First-principles data

formula; space group; expt.; theory; ΔH_f [eV/atom]
rock-salt dysprosium phosphide; -; -; r2SCAN+rVV10; -1.89
K-Zn-Bi compound K6ZnBi5; Pmmn; -; r2SCAN+rVV10; -0.47
lutetium bismuth oxide (LuBiO3); R3c; -; r2SCANh; -2.52
anti-CdI2-type dititanium oxide; -; -; rev-vdW-DF2; -1.94
ordered Ta2.5Nb2.5Mo; C2/m; -; r2SCAN; -0.05
ordered Ta0.5Nb0.5ON; C2/m; -; r2SCAN; -2.04
AsTe2Se6; C2/m; -; vdW-DF-cx; -0.01
Sc4AsTe3; Cmmm; -; r2SCAN+rVV10; -1.42
Y5AgTe4; I4/m; -; r2SCAN; -1.29
magnesium cadmium selenide (MgCd2Se3); Imm2; -; HSE06; -0.98
CNI; R3m; formation enthalpy = 166.1 kJ/mol (298.15 K); HSE06+D3; 0.70
VCsTeO6; Imma; -; r2SCAN; -1.86
MoRu2; Cmcm; -; r2SCAN; 0.04
rock-salt-derived NbMg2N3; C2/m; -; r2SCAN; -1.22
scandium indium nitride (Sc4InN3); P63/mmc; -; r2SCAN; -1.78
sodium copper oxide (Na8Cu5O10); Cm; -; r2SCAN; -1.23
CsTiO5As; Pna21; -; HSE06; -2.22
Sc4SbTe3; I4/mmm; -; r2SCAN+rVV10; -1.27
Sr3P2O2S6; P-3m1; -; HSE06; -1.73
bismuth tungstate (Bi2WO6); Aea2; Bi2WO6 (Pca21): formation enthalpy = -1441 kJ/mol, or -1.659 eV/atom (oxide-melt solution calorimetry); r2SCAN; -1.84
manganese chromium fluoride (MnCrF5); C2/c; -; HSE06; -2.99
RbNbTeO6; Imma; -; r2SCAN; -2.06
ruthenium iridium oxide (RuIrO4); Cmmm; -; r2SCAN; -1.08
HfGeS3; Pnma; -; r2SCAN+rVV10; -1.20
Si2S; Cmcm; -; optB86b-vdW; -0.24
Li-Tl-Sn compound Li6TlSn3; P21/m; -; r2SCAN; -0.35
lithium metatitanate (Li2TiO3); C2/m; Li2TiO3 (C2/c): formation enthalpy = -1670.7 kJ/mol (298.15 K); HSE06; -2.75
holmium scandium selenide (Ho6ScSe8); Fm-3m; -; r2SCAN; -2.07
cubic double perovskite OsCaBa2O6; -; -; r2SCAN; -2.53
rubidium iron oxide (Rb17Fe5O16); Cm; -; r2SCAN+U; -1.57
V2P3O10; P21/m; -; r2SCANh; -2.54
Mg-Ir-Cu compound Mg2IrCu3; R-3m; -; r2SCAN; -0.21